DFT results

We ran r²SCAN on ordered Cs₀.₅Li₁.₅S [P3̄m1] ((0001) biaxial strain, ε = -1%) and found that its atomic volume is 32.0 Å³/atom.
When Hf2SSe3 [P3m1] (-2% biaxial strain in the (0001) plane) is calculated with r²SCAN+rVV10 (remark: without LO-TO splitting), the highest phonon wavenumber at q = 0 (without LO–TO splitting) is 320 cm-1.
When TaWS4 [P2/m] is calculated with rev-vdW-DF2, the atomic volume is 18.3 Å³/atom.
When AlCu [P1̄] (-2% strain applied along the [001] axis) is calculated with EAM (force field), the atomic volume is 13.3 Å³/atom. When unstrained AlCu (C2/m) is measured, the volume is 14.03 Å³/atom (diffraction).
We ran LDA on CoPtNi [Imm2] and found that its electronic density of states near the Fermi level (within about 0.2 eV) is 1.028 states/eV per atom, its avg. Fermi velocity vF is 3.036 10⁵ m/s, its spin polarization near the Fermi level is -61.81 % and its maximum local spin moment is 1.793 μ_B.
We ran PBE+U on BaSrMnWO6 [F-43m] (at 16 GPa) (remark: doubtful: the k-mesh, or the interpolation on it, may be too coarse) and found that its net magnetic moment μ is 0.38 μB per atom.
We ran PBE on CsNaF2 [P4/mmm] (remark: doubtful) and found that its directionally averaged hole effective mass (harmonic mean) is 1.512 m_e.
We ran LDA on Hf₅CN₄ [R3̄m] and found that its atomic volume is 11.3 Å³/atom.
When SnCdO₂ [Cm] (cell parameters taken from SnGeO₂) is calculated with HSE06, the calculated smallest valence-to-conduction band gap at the same k-point is 1.857 eV.
We ran PBE on LiC [Immm] (+2% biaxial (001) strain at constant perpendicular cell length) (remark: without LO-TO splitting) and found that its highest phonon wavenumber at q = 0 (without LO–TO splitting) is 1868 cm-1. When unstrained LiC (Immm) is measured, the highest zone-centre phonon is 1872 cm⁻¹ (powder, Raman at room temperature).
When Pb₂SnTiO₆ [P4/mmm] (under an applied pressure of 12 GPa) is calculated with PBEsol, the volumetric change is -5.778 %.
When Ge₂Si [C2/m] ((001) biaxial strain, ε = +1%) is calculated with Tersoff (force field), the atomic volume is 22.0 Å³/atom.
We ran WC on MoNb5N6 [P-6m2] and found that its electronic density of states near the Fermi level (within about 0.4 eV) is 0.301 states/eV per atom.
We ran PBE on AuMnSb [I4̄m2] (cell parameters taken from CuMnSb) and found that its electronic density of states near the Fermi level (within about 0.4 eV) is 0.285 states/eV per atom and its maximum local spin moment is 3.895 μ_B. Experimentally, unstrained AuMnSb (F-43m) has an ordered moment of 4.2 μB (for Mn).
We ran mBJ on GeSiO4 [P21] (-0.8% uniaxial strain along [001]) and found that its calculated smallest valence-to-conduction band gap at the same k-point is 6.848 eV.
When CoAuCu₂Sn₄ [P2/m] is calculated with MACE-MPA-0 (machine-learned potential), the bulk modulus B is 78 GPa.
When SiZrO₄ [P2₁] is calculated with PET-MAD-S 1.6+D3(BJ) (machine-learned potential), the atomic volume is 9.9 Å³/atom. When SiZrO4 (I41/amd) is measured, the volume is 10.97 Å³/atom (diffraction).
When Cs₄SeS₄ [P4̄3m] ((111) biaxial strain, ε = +1.5%) is calculated with HSE06@PBE, the calculated smallest valence-to-conduction band gap at the same k-point is 2.047 eV.
We ran PBEsol on FeCoNi [Imm2] (+2% strain applied along the [100] axis) and found that its σ (uniaxial, tension positive) is 4.155 GPa.
We ran PBEsol on Ag [Fm-3m] and found that its atomic volume is 16.6 Å³/atom. As measured, it has a volume of 16.87 Å³/atom (diffraction).
When silicon-XII is calculated with PET-MAD-S 1.6 (machine-learned potential), the frequency of the lowest Γ-point optical mode (negative values denote imaginary frequencies) is 144.1 cm-1.
When rock-salt lithium hydride (+1.5% strain applied along the [110] axis) is calculated with r²SCAN, the E_strain is 0.532 meV per atom and the σ (uniaxial, tension positive) is 1.393 GPa.
When ordered MoTiSi₁.₅Ge₀.₅ [Pm] ((001) biaxial strain, ε = +1%) is calculated with PBEsol, the electronic density of states near the Fermi level (within about 0.2 eV) is 0.530 states/eV per atom, the E_strain is 1.589 meV per atom and the ⟨σ∥⟩ (tension positive) is 1.619 GPa.
We ran r²SCAN on HfPtSe2Te2 [P2/m] (at 6 GPa) and found that its atomic volume is 23.2 Å³/atom.